Calculated properties

At the PBE level, BaPbTi2O6 (P4/mmm, tetragonal) (-0.75% equibiaxial strain in (001)) (remark: doubtful: it includes the strain energy of another functional's geometry) shows an energy relative to the unstrained cell of 6.974 meV/atom.

At the PBEsol+U level, Cu2ScAlO4 (C2/m, monoclinic) (remark: doubtful) shows a hole mass (harmonic mean over directions) of 3.323 m_e.

According to LDA, Nb3CN2 (R32, rhombohedral) has a volume of 10.7 Å³/atom.

At the rev-vdW-DF2 level, 2H-WS2 (at 0.5 gigapascals) shows a volume of 17.8 Å³/atom. In experiments on WS2 (P63/mmc) at ambient pressure, the volume is 17.68 Å³/atom (diffraction).